DFT results

orthorhombic CoNiSi2 [Pmc21, no. 26], -2.4% (001) biaxial strain by DFT-PBE → D(E) averaged from about 0.2 eV below to about 0.2 eV above EF 0.362 states/eV per atom
triclinic BiSbAs2O10 [P-1, no. 2], -2% (100) biaxial strain by DFT-PBE → volume 14 Å^3/atom
monoclinic ordered Mg0.5Zn0.5Cl2 [C2/m, no. 12] by PBE+D3(BJ) (remark: doubtful) → directionally averaged hole effective mass (harmonic mean) 1.356 m_e
orthorhombic WTiSi2 [Pmm2, no. 25] by PET-MAD-S 1.6 (machine-learned potential) → volume 14 Å^3/atom
rhombohedral Ge5Si9 [R3m, no. 160] by PET-MAD-S 1.6 (machine-learned potential) → isotropic shear modulus μ (Hill approximation) 50.27 GPa, Young's modulus E in the Hill approximation 125.0 GPa, C11 156.1 GPa, C12 48.47 GPa, C13 39.21 GPa, C33 163.0 GPa
cubic CrSe2 (chromium diselenide) [Pa-3, no. 205] by DFT-PBE → magnetic moment 0.7 μB per atom
CdTiCo6C2 [P4/mmm] by DFT-PBEsol → density ρ 8.499 g/cc, mean nearest-neighbor separation 2.018 angstrom, cell parameter a 3.737 angstrom, c-axis length 7.527 angstrom, average of the 12 shortest interatomic distances from the Cd site 2.716 angstrom
trigonal MgCd3Mn4O8 [P3m1, no. 156] by CHGNet 0.3.0 (machine-learned potential) (remark: not the ground state; without LO-TO splitting) → ω_max(Γ) 407 1/cm
cubic Ca3VO4 [Pm-3m, no. 221] by DFT (r2SCAN) → formation energy per atom -2.9 eV/atom
CrTaTe4 [P2/m], spins alternating (100) planes by hybrid DFT (HSE06) → maximum atom-resolved spin moment 3.287 μ_B
α-quartz germanium oxide by PET-OMat-S (machine-learned potential) → volume 14 Å^3/atom [experiment: volume 13.54 Å³/atom (298 K, diffraction)]
Al2O3 [R3m], -1.2% uniaxial strain along [0001] by DFT-PBEsol → directionally averaged hole effective mass (harmonic mean) 0.777 m_e, energy relative to the unstrained structure 1.595 meV per atom, uniaxial tensile stress (negative in compression) -4.483 GPa
KScCd2F8 [Cm], +1.5% uniaxial strain along [010], other dimensions held by DFT-PBE → mean nearest-neighbor separation 2.108 angstrom, minimum first-shell coordination distance d_min of Sc 1.926 angstrom, maximum first-shell bond length around scandium 2.108 angstrom
orthorhombic ZnSnCSe [I212121, no. 24] by PBE+D3 → incompressibility 78 GPa
rhombohedral MgGeN2 (magnesium germanium nitride) [R-3m, no. 166] by PBE0@PBE → calculated minimum direct band gap 4.842 eV [experiment: MgGeN2 (Pna21): band gap 4.28 eV (film, optical transmittance)]
LaPb2TaO6 [Pmm2] by DFT-PBE → conduction-band effective mass 0.41 m_e